Computed values

1. Sn3O4 (tritin tetroxide) (space group P21/c, #14): HSE06 calculated smallest direct gap 2.761 eV
2. CdCN2 (cadmium cyanamide) (space group R-3m, #166), -0.75% axial strain in the [11-20] direction: r²SCAN (remark: without LO-TO splitting) highest zone-center phonon frequency 2044 cm-1
3. SrYIr4 (space group F-43m): GGA-PBEsol (remark: doubtful) phonon-limited resistivity at 300 K 151 μΩ cm
4. Cu2PtIn (space group I4/mmm, #139): PET-MAD-S 1.6 (machine-learned potential) formation energy -0.2 eV/atom
5. Co3Ga (space group I4/mmm): r²SCAN volume 11 Å³/atom
6. Na2Li2SrP2 (space group R-3m, #166): PET-MAD-S 1.6 (machine-learned potential) elastic constant C44 27.98 GPa, Poisson's ratio (Hill average) 0.169, longitudinal speed of sound in a polycrystal 5.711 km/s, transverse speed of sound in a polycrystal 3.604 km/s, elastic Debye temperature 428.6 K
7. CsY2TlTe4 (space group P-6m2, #187): LDA calculated smallest direct gap 1.713 eV
8. In2Ga2AlSb5 (space group R3m): LDA volume 30 Å³/atom
9. Lu2Ru3Pt (space group R-3m, #166): SevenNet-0 (machine-learned potential) formation energy -0.6 eV/atom
10. TaW2Mo (space group F-43m, #216): vdW-DF density of states within about 0.2 eV of the Fermi level 0.446 states/eV per atom, mean Fermi velocity 7.468 10⁵ m/s
11. CuAu-ordered copper aluminum diselenide (space group P-4m2, #115): r²SCAN+D3(BJ) density 4.891 g/cm³, mean distance to the nearest neighbour 2.454 Å, lattice constant a 3.862 Å, lattice constant c 5.656 Å, shortest distance from Cu to another atom 2.454 Å; vs expt.: CuAlSe2 (chalcopyrite, I-42d): density = 4.7 g/cm³
12. WAg2Cu (space group Pmmm, #47): GGA-PBEsol formation energy 0.6 eV/atom
13. TiNb4 (space group C2/m, #12): HSE06 formation energy 0.0 eV/atom
14. CaAu2Si2 (space group I4/mmm, #139): r²SCAN+rVV10 volume 19 Å³/atom; vs expt.: volume = 18.70 Å³/atom (diffraction)
15. CaLaNiCu (space group Amm2, #38), -4.5% axial strain in the [001] direction: r²SCAN volume 23 Å³/atom
16. Ba3MgN2O (space group P4/mmm, #123): GGA-PBEsol bulk modulus 60 GPa
17. CrRh (space group P4/mmm, #123): GGA-PBEsol elastic Debye temperature 573.6 K
18. Ca3PIBr2 (space group P4/mmm), on the lattice of Ca3AsIBr2: LDA calculated smallest direct gap 1.329 eV
19. Cs5AgCl4 (space group I4/mmm, #139), keeping the Cs5AgBr4 lattice: r²SCAN-L calculated smallest direct gap 1.770 eV
20. Ca2Zr3O8 (space group C2/m, #12): mBEEF mean electron effective mass 1.17 m_e
21. MoRu2 (space group P-6m2, #187): GGA-PBEsol lattice constant a 2.722 Å, lattice constant c 13.06 Å, density 11.81 g/cm³, mean distance to the nearest neighbour 2.672 Å
22. HgTl2PbBr4 (space group C2/m, #12): LAK (remark: doubtful: it includes the strain energy of another functional's geometry) formation energy -1.1 eV/atom
23. MgTiRhIn (space group F-43m, #216): optB88-vdW volume 17 Å³/atom
24. AgAlSiS4 (space group I-4), -0.5% biaxial strain in the (001) plane: r²SCAN lowest optical phonon at the zone centre (negative if imaginary) 65.20 cm⁻¹, mean electronic relative permittivity 4.961, long-wavelength refractive index (mean over directions) 2.227, birefringence (extraordinary less ordinary index) -0.008
25. MgPb2S2Se (space group I4/mmm): GGA-PBEsol lattice constant a 4.095 Å, lattice constant c 17.24 Å, density 6.684 g/cm³, mean distance to the nearest neighbour 2.719 Å, shortest distance from Mg to its first shell of neighbours 2.571 Å, longest distance from Mg to its first shell of neighbours 2.896 Å
26. ordered HgS0.25Se0.25Te0.5 (space group I-42m, #121), +2.4% axial strain in the [110] direction: PET-OMat-S+D3(BJ) (machine-learned potential) (remark: without LO-TO splitting) highest zone-center phonon frequency 222 cm-1
27. Zr2Zn3Al (space group Pmm2, #25): SG4 formation energy -0.4 eV/atom
28. Sc2RuIr (space group P4/mmm, #123): SevenNet-0 (machine-learned potential) shear modulus (Hill average) 39.27 GPa, Young's modulus (Hill average) 108.6 GPa, elastic constant C11 209.2 GPa, elastic constant C12 130.1 GPa, elastic constant C13 125.2 GPa, elastic constant C33 210.6 GPa
29. ZnSbSe (space group Pmn21, #31): GGA-PBEsol density of states within about 0.2 eV of the Fermi level 0.312 states/eV per atom, shear modulus (Hill average) 18.08 GPa, Young's modulus (Hill average) 49.30 GPa, Drude plasma energy (mean over directions) 4.315 eV, resistivity times mean free path, ρλ (mean over directions) 19.66 10⁻¹⁶ Ω m², Poisson's ratio (Hill average) 0.363
30. K2YRuO6 (space group Fm-3m, #225): GGA-PBEsol density of states within about 0.2 eV of the Fermi level 0.400 states/eV per atom, shear modulus (Hill average) 69.52 GPa, Young's modulus (Hill average) 176.9 GPa, elastic constant C11 287.1 GPa, elastic constant C12 50.80 GPa, elastic constant C44 48.01 GPa
31. Ba2AuIn3 (space group Cm, #8), P = 4 GPa: r²SCAN (remark: without LO-TO splitting) highest zone-center phonon frequency 153 cm-1
32. LaZnSi (space group I41md, #109): HISS bulk modulus 83 GPa